Simulation summary

MACE-MPA-0 (machine-learned potential) predicts that KAsGeO (space group R3m) (remark: doubtful: it relaxed to a cell whose proportions differ from the given one's by over 8%; without LO-TO splitting) has a highest phonon wavenumber at q = 0 (without LO–TO splitting) of 844 1/cm. PBE+D3(BJ) gives tetragonal CGe2O2 (space group I-4m2) (-2% biaxial strain in the (001) plane) (remark: without LO-TO splitting) a highest phonon wavenumber at q = 0 (without LO–TO splitting) of 806 1/cm. PET-OMAD-S (machine-learned potential) gives trigonal Ag9BiGeIn (space group P3m1) (remark: without LO-TO splitting) a highest phonon wavenumber at q = 0 (without LO–TO splitting) of 148 1/cm. MACE-MPA-0 (machine-learned potential) gives rhombohedral B3Ga3Gd (space group R3m) (remark: without LO-TO splitting) a highest phonon wavenumber at q = 0 (without LO–TO splitting) of 948 1/cm. GGA-PBE gives tetragonal Ba2Hf3O9Sr (space group P4/mmm) (remark: without LO-TO splitting) a highest phonon wavenumber at q = 0 (without LO–TO splitting) of 752 1/cm. Measurements on unstrained Al2O3 (corundum, R-3c) find a highest zone-centre phonon of 751 cm⁻¹ (ceramic, Raman backscattering). PET-OMAD-S (machine-learned potential) gives θ-Al2O3 (space group C2/m) (-0.5% uniaxial strain along [010]) (remark: without LO-TO splitting) a highest phonon wavenumber at q = 0 (without LO–TO splitting) of 813 1/cm. SevenNet-0 (machine-learned potential) predicts that orthorhombic CO8SiSn2 (space group Cmmm) (remark: without LO-TO splitting) has a highest phonon wavenumber at q = 0 (without LO–TO splitting) of 2298 1/cm. GGA-PBEsol predicts that trigonal AlGaInP3 (space group P3m1) (on the lattice of InGaAlAs3) (remark: without LO-TO splitting) has a highest phonon wavenumber at q = 0 (without LO–TO splitting) of 379 1/cm. revPBE+D3(BJ) gives Cd2ZnSeTe2 (space group P3m1) (remark: without LO-TO splitting) a highest phonon wavenumber at q = 0 (without LO–TO splitting) of 237 1/cm. In experiments on unstrained CdO (rocksalt, Fm-3m), the highest zone-centre phonon is 262 cm⁻¹ (infrared measurements). GGA-PBEsol gives rocksalt cadmium monoxide (+1.6% uniaxial strain along [110]) (remark: without LO-TO splitting) a highest phonon wavenumber at q = 0 (without LO–TO splitting) of 265 1/cm. SevenNet-0 (machine-learned potential) predicts that tetragonal Fe5Ni2Pt3 (space group P4/mmm) (remark: without LO-TO splitting) has a highest phonon wavenumber at q = 0 (without LO–TO splitting) of 293 1/cm. bond-order (force field) predicts that wurtzite CdSe (space group P63mc) (-1.5% uniaxial strain along [0001]) (remark: without LO-TO splitting) has a highest phonon wavenumber at q = 0 (without LO–TO splitting) of 230 1/cm. AM05 predicts that rocksalt tantalum(IV) carbide (space group Fm-3m) (remark: without LO-TO splitting) has a highest phonon wavenumber at q = 0 (without LO–TO splitting) of 566 1/cm. rev-vdW-DF2 gives HfSSe (space group C2/m) (at 4.5 GPa) (remark: without LO-TO splitting) a highest phonon wavenumber at q = 0 (without LO–TO splitting) of 320 1/cm. SevenNet-0 (machine-learned potential) gives gamma′-Co3Ti (remark: without LO-TO splitting) a highest phonon wavenumber at q = 0 (without LO–TO splitting) of 246 1/cm. SevenNet-0 (machine-learned potential) predicts that rhombohedral BiLi2NbO6 (space group R3) (remark: without LO-TO splitting) has a highest phonon wavenumber at q = 0 (without LO–TO splitting) of 681 1/cm. PET-OMat-S (machine-learned potential) predicts that orthorhombic CrH2Sc (space group Pmmm) (remark: without LO-TO splitting) has a highest phonon wavenumber at q = 0 (without LO–TO splitting) of 1442 1/cm. In experiments on CdTe (F-43m), the highest zone-centre phonon is 141 cm⁻¹ (Raman scattering). PET-OMat-S (machine-learned potential) gives hexagonal cadmium(II) telluride (remark: without LO-TO splitting) a highest phonon wavenumber at q = 0 (without LO–TO splitting) of 134 1/cm. GGA-PBE gives rocksalt barium monotelluride (-2.4% uniaxial strain along [001]) (remark: without LO-TO splitting) a highest phonon wavenumber at q = 0 (without LO–TO splitting) of 107 1/cm. GGA-PBE gives tetragonal LuNaSSe (space group I4_1md) (+1% uniaxial strain along [110]) (remark: without LO-TO splitting) a highest phonon wavenumber at q = 0 (without LO–TO splitting) of 253 1/cm. Experimentally, unstrained SnO2 (rutile, P42/mnm) has a highest zone-centre phonon of 782 cm⁻¹ (single crystal, B2g, Raman active). GGA-PBEsol gives alpha-PbO2-type tin(IV) oxide (-1% biaxial strain in the (010) plane) (remark: without LO-TO splitting) a highest phonon wavenumber at q = 0 (without LO–TO splitting) of 722 1/cm. In experiments on unstrained TiO2 (P42/mnm), the highest zone-centre phonon is 828 cm⁻¹ (300 K, polarised Raman). GGA-PBEsol gives cubic TiO2 (titanium(IV) oxide) (space group Fd-3m) (-1.5% biaxial strain in the (110) plane) (remark: without LO-TO splitting) a highest phonon wavenumber at q = 0 (without LO–TO splitting) of 1004 1/cm. MACE-MPA-0 (machine-learned potential) predicts that ZrTi2NbSi8 (space group Pmm2) (remark: without LO-TO splitting) has a highest phonon wavenumber at q = 0 (without LO–TO splitting) of 406 1/cm. Measurements on unstrained GaP (F-43m) find a highest zone-centre phonon of 364.2 cm⁻¹ (far-infrared ellipsometry). r²SCAN gives rhombohedral GaP (gallium monophosphide) (space group R-3m) (+0.5% biaxial strain in the (11-20) plane) (remark: without LO-TO splitting) a highest phonon wavenumber at q = 0 (without LO–TO splitting) of 460 1/cm.